Computed values

r2SCAN predicts that B6 Hf2 Ti1 (P6/mmm) (in the unit cell of ScHf₂B₆) has an average distance from each atom to its closest neighbor of 2.033 Å and a ⟨d⟩ from the Ti site to its 12 NNs of 2.501 Å.
r2SCAN gives Cd1 F6 Sc1 Tl1 (P312) a theoretical band gap Eg of 4.8 eV.
PET-OMat-S (machine-learned potential) gives HgAs2 (Fmmm) a volume of 27 Å3/atom.
HSE06 gives Li2 Na1 Sb1 (Fm-3m) a volume of 20 Å3/atom.
rev-vdW-DF2 predicts that Ag1 Rh2 Sn1 (Fm-3m) has a mean density of states in a window of roughly ±0.2 eV centred on EF of 0.436 states/eV per atom and a mean magnitude of the group velocity on the Fermi surface of 4.878 10⁵ m/s.
HISS predicts that NbAs (niobium arsenide) (I4₁md) (biaxially strained by +1% in the (110) plane) has a volume of 17 Å3/atom. In experiments on unstrained NbAs (I41md), the volume is 17.39 Å³/atom (diffraction).
PBEsol predicts that In3Ga2AlAs6 (P3m1) has a ΔHf of -0.2 eV per atom.
PBEsol predicts that Cd1 Mg4 S6 Zn1 (C2/m) (at 20 GPa) (remark: without LO-TO splitting) has a top zone-centre optical mode of 448 cm^-1.